DFT results

DFT (PBE) run on hexagonal GaP finished: theoretical min. direct gap = 1.373 eV [measured: GaP (wurtzite, P63mc): band gap 2.13 eV (nanostructure, 4 K)]
DFT (PBE) run on monoclinic ordered Zr0.25Ti0.75Si0.5Ge0.5 (Pm) finished: cell volume per atom = 16.3 A^3/atom
DFT (PBE) run on monoclinic ordered In0.25Ga0.25Al0.5N (Cm), -0.8% biaxial strain in the (001) plane finished: longest Al–X distance (X = first-shell neighbor) = 1.971 Å, lattice strain perpendicular to the (001) planes = 0.608 %
PBE+D3(BJ) run on BiSb5Te9 (Cm), -1.2% biaxial strain in the (001) plane finished: cell volume per atom = 31.5 A^3/atom